Calculated properties

With PET-OMAD-S+D3(BJ) (machine-learned potential), we obtain for rhombohedral CaMgAsCl (R-3m, #166) (remark: doubtful: it relaxed to a cell whose proportions differ from the given one's by over 8%) a cell volume per atom of 22.7 Å³ per atom.

With rSCAN, we obtain for orthorhombic LaAlO3 (Imma, #74) a cell volume per atom of 10.8 Å³ per atom. When LaAlO3 (Pm-3m) is measured, the volume is 11.11 Å³/atom (diffraction).